When Li on the Zn site in cubic ZnCd3Se4 [P-43m, #215] (1/4 substitution) is calculated with HSE06, the calculated max. energy gap near E_F is 1.794 eV and the calculated HOMO-LUMO gap is 0.000 eV. When Sb on the Sn site (site 2 of 3) in trigonal PtSn3S3Se5 [P3m1, #156] (1/9 substitution) is calculated with HSE06, the calculated max. energy gap near E_F is 0.466 eV and the calculated HOMO-LUMO gap is 0.000 eV. When hexagonal Ta4CaO11 [P6_322, #182] is calculated with PBE0, the calculated max. energy gap near E_F is 5.945 eV and the calculated HOMO-LUMO gap is 5.945 eV. As measured, it has a band gap of 4.4 eV (powder). When O on the F site in rhombohedral PdSrF6 [R-3m, #166] (1/24 substitution) is calculated with r²SCAN, the calculated max. energy gap near E_F is 1.824 eV and the calculated HOMO-LUMO gap is 1.824 eV. We ran LDA on Cr on the Pb site in alpha-lead monoxide (1/16 substitution) (remark: doubtful) and found that its calculated max. energy gap near E_F is 0.609 eV. When undoped PbO (α-PbO litharge, tetragonal, P4/nmm) is measured, the band gap is 1.92 eV. When Te on the Cl site (site 6 of 6) in monoclinic AlICl6 [P2_1, #4] (1/24 substitution) is calculated with HSE06+D3(BJ), the calculated max. energy gap near E_F is 1.760 eV, the calculated HOMO-LUMO gap is 1.760 eV, the net spin magnetic moment per cell is 1 μ_B and the highest spin magnetic moment among all atomic sites is 0.508 μ_B. When N on the O site (site 3 of 5) in monoclinic TiLu2SiO7 [Cm, #8] (1/21 substitution) is calculated with HSE06, the calculated max. energy gap near E_F is 2.510 eV, the calculated HOMO-LUMO gap is 2.449 eV, the net spin magnetic moment per cell is 1 μ_B and the highest spin magnetic moment among all atomic sites is 0.566 μ_B. When Cd4S3Se [Pm] is calculated with r²SCAN+rVV10, the calculated max. energy gap near E_F is 1.370 eV and the calculated HOMO-LUMO gap is 1.370 eV. We ran HSE06 on a neutral P vacancy defect (site 1 of 4) in orthorhombic Ga6InP7 [Imm2, #44] (28 atoms/cell) and found that its calculated max. energy gap near E_F is 0.686 eV and its calculated HOMO-LUMO gap is 0.000 eV. When a neutral O vacancy defect in tetragonal AlSr3O4H [I4/mcm, #140] (36 atoms/cell) is calculated with HSEsol, the calculated max. energy gap near E_F is 3.025 eV and the calculated HOMO-LUMO gap is 3.025 eV. We ran HSE06 on neutral antisite In on the Ga sublattice (site 2 of 2) in rhombohedral Al2Ga2In3P7 [R3m, #160] (42 atoms/cell) and found that its calculated max. energy gap near E_F is 1.845 eV and its calculated HOMO-LUMO gap is 1.845 eV. When cubic CdFrCl3 [Pm-3m, #221] is calculated with HSE06, the calculated max. energy gap near E_F is 3.096 eV and the calculated HOMO-LUMO gap is 3.096 eV. When Mg on the As site in orthorhombic Cu3AsS4 [Pmn2_1, #31] (x_Mg = 12.5%) is calculated with HSE06, the calculated max. energy gap near E_F is 0.881 eV and the calculated HOMO-LUMO gap is 0.000 eV. Measurements on undoped Cu3AsS4 (Pmn21) find a band gap of 1.24 eV. We ran DSH on a neutral S vacancy defect (3-fold site) in triclinic GaSeS [P1, #1] (36 atoms/cell) and found that its calculated max. energy gap near E_F is 2.040 eV and its calculated HOMO-LUMO gap is 2.040 eV. When vanadium on the Cr site in scheelite-type strontium chromate (1/4 substitution) is calculated with DD-RSH-CAM, the calculated max. energy gap near E_F is 2.850 eV, the calculated HOMO-LUMO gap is 2.247 eV, the net spin magnetic moment per cell is 1 μ_B and the highest spin magnetic moment among all atomic sites is 0.337 μ_B. In experiments on undoped SrCrO4 (P21/c), the band gap is 2.44 eV. When Ir on the Ru site in FeSi-type ruthenium monosilicide [P2_13, #198] (x_Ir = 25%) is calculated with MN12-SX, the calculated max. energy gap near E_F is 0.209 eV and the calculated HOMO-LUMO gap is 0.000 eV. In experiments on undoped RuSi (P213), the band gap is 0.31 eV (activated resistivity).